Within DFT (r2SCAN), a (11-20) film of CoPdNi (about 8 Å thick, with In for the outermost Pd) is found to have a net magnetic moment of 0.95 μB/atom.

A (010) surface slab of VHfO4 (about 13 Å thick ({110} on the underlying tetragonal axes)) was studied in DFT (r2SCAN), where its net magnetic moment equals 0.17 μB/atom.

MnPbCl2I2 (space group P2/m) was studied in DFT (PBE), where its net magnetic moment equals 0.83 μB/atom.

SnVO4 (space group I41md) was studied in DFT (PBE), where its net magnetic moment equals 0.17 μB/atom.

a Co3Mn(110) slab (space group Pmmm) (6.1 Å film) was studied in DFT (PBE), where its net magnetic moment equals 2.08 μB/atom.

A (110) surface slab of PtCo (about 11 Å thick) was studied in WC, where its net magnetic moment equals 1.15 μB/atom.

Within DFT (PBEsol), the (001) surface of Cr (space group Im-3m) (12.7 Å film) (remark: doubtful) is found to have a net magnetic moment of 0.42 μB/atom.

When PtFe (P4/mmm) is measured, the net moment is 1.7 μB/atom. L10 PtFe (space group P4/mmm) was studied in AM05, where its net magnetic moment equals 1.62 μB/atom.

Cr2SbTe (space group P-6m2) was studied in DFT (r2SCAN), where its net magnetic moment equals 1.72 μB/atom.

In2Fe9GeC3 (space group P-3m1) was studied in DFT (PBE), where its net magnetic moment equals 0.80 μB/atom.

Within WC, the (0001) surface of Pt2Ni (space group P-3m1) (6.5 Å film) is found to have a net magnetic moment of 0.54 μB/atom.

Within LDA (VWN), FeMoB (space group P-62m) is found to have a net magnetic moment of 0.37 μB/atom.

Experiment gives Ni0.75Pt0.25 (alloy) a saturation moment per atom of 0.44 μB. Ni3Pt (space group Cmmm) was studied in DFT (r2SCAN) (remark: doubtful), where its net magnetic moment equals 0.62 μB/atom.

Within DFT (r2SCAN), a face-centered cubic Ni(311) slab (9.4 Å film) is found to have a net magnetic moment of 0.76 μB/atom.

Within DFT (r2SCAN), a (001) surface slab of RuCo (about 12 Å thick, with Mn for the outermost Ru) is found to have a net magnetic moment of 1.45 μB/atom.

Sc5MnAl2C2 (space group I4/mmm) was studied in DFT (PBEsol), where its net magnetic moment equals 0.27 μB/atom.

Within DFT (PBEsol), the (110) surface of CoCuAl (space group F-43m) (7.8 Å film) is found to have a net magnetic moment of 0.18 μB/atom.

a CrNaSe2(11-20) slab (space group R-3m) (3.8 Å film) was studied in DFT (LDA), where its net magnetic moment equals 0.75 μB/atom.

Within vdW-DF-C09, a Cu4AgCo2(100) slab (space group C2/m) (5.3 Å film) is found to have a net magnetic moment of 0.51 μB/atom.

Within DFT (PBEsol), InFe2Sb (space group P21) (remark: doubtful) is found to have a net magnetic moment of 0.76 μB/atom.

Within DFT (PBEsol), the (110) surface of Heusler MnRh2Ge (space group Fm-3m) (4.3 Å film) is found to have a net magnetic moment of 1.12 μB/atom.

Within WC, an ultrathin sheet of CdCl2-type CoCl2 (space group R-3m) (1 layer) is found to have a net magnetic moment of 1.00 μB/atom.

Within DFT (LDA), VAsBr (space group P3m1) is found to have a net magnetic moment of 0.00 μB/atom.

Within hybrid DFT (HSE06), an ultrathin sheet of CrSBr (space group Pmmn) (1 layer) is found to have a net magnetic moment of 1.00 μB/atom.

Within TPSS, CoFe2Mo3B3 (space group Amm2) is found to have a net magnetic moment of 0.32 μB/atom.

Within rVV10, a (010) surface slab of CoFe3 (about 8 Å thick ({110} on the underlying cubic axes), with Pd for the outermost Co) is found to have a net magnetic moment of 2.18 μB/atom.

Within DFT (r2SCAN), a (100) film of FeCo2Ni2 (about 11 Å thick (on the ordered crystal's own axes), with Cu for the outermost Co) is found to have a net magnetic moment of 1.31 μB/atom.

a Ni2Fe3(0001) slab (space group R-3m) (8.1 Å film) was studied in DFT (r2SCAN), where its net magnetic moment equals 2.10 μB/atom.

Al6Co2Ni (space group P-31m) was studied in AM05, where its net magnetic moment equals 0.10 μB/atom.

Within DFT (PBE), AgAl3Co8Ta4 (space group I4/mmm) is found to have a net magnetic moment of 0.32 μB/atom.

Within DFT (LDA), a (11-20) surface slab of WHfC (about 8 Å thick, with V for the outermost Hf) is found to have a net magnetic moment of 0.07 μB/atom.

The (100) surface of CaRuO3 (space group Pnma) (11.1 Å film) was studied in DFT (PBE), where its net magnetic moment equals 0.33 μB/atom.